First-principles data

NbW7 (#115), +1.6% strain along the [100] axis, no transverse cell relaxation by GFN1-xTB (tight binding) → energy difference ΔE with respect to the unstrained lattice 8.599 meV/atom, uniaxial stress (tension positive) 9.352 GPa
SnSSe, two-dimensional crystal, +2.4% equibiaxial in-plane strain by GGA-PBEsol → mean nearest-neighbour distance 2.651 angstrom, vertical distance between the top and bottom atoms 2.999 angstrom, minimum first-shell coordination distance d_min of S 2.622 angstrom, longest S bond length in the first coordination shell 2.622 angstrom
hexagonal zinc(II) selenide by HSE06@PBE → computed band gap 2.40 eV [expt.: band gap = 2.8 eV (wurtzite, 0 K, direct)]
antimony (#221), at a pressure of 1 GPa by GGA-PBE → atomic volume 29.6 Å^3/atom [expt.: Sb (Pm-3m) at ambient pressure: volume = 31.55 Å³/atom (diffraction)]
TaVSi4 (#38) by GGA-PBE → near-Fermi-level density of states (DOS, window half-width ≈ 0.2 eV) 0.533 states/eV per atom
AlGaInP3 (#156), +2% (0001) biaxial strain, out-of-plane dimension fixed by GFN1-xTB (tight binding) → energy difference ΔE with respect to the unstrained lattice 8.851 meV/atom, direction-averaged in-plane stress σip (positive for tension) 2.961 GPa
L12 Co3Ta, -0.75% equibiaxial strain in (110) by GGA-PBEsol → ρ 12.90 g cm⁻³, mean nearest-neighbour distance 2.524 angstrom, minimum first-shell coordination distance d_min of Ta 2.524 angstrom, longest Ta bond length in the first coordination shell 2.556 angstrom, (110) out-of-plane strain 0.493 % [expt.: unstrained Co3Ta (α, Cu3Au type, Pm-3m): density = 12.25 g/cm³ (X-ray density, metastable phase, X-ray diffraction)]
Cd5ZnTe6 (#157), -1% equibiaxial strain in (0001) by r2SCAN meta-GGA → atomic volume 33.6 Å^3/atom